ReSSe (P-1), +1% (001) biaxial strain by HSE06@PBE → calculated bandgap 1.5 eV [lab value: unstrained ReSSe (alloy, P-1): optical gap 1.39 eV (exciton peak in optical absorption)]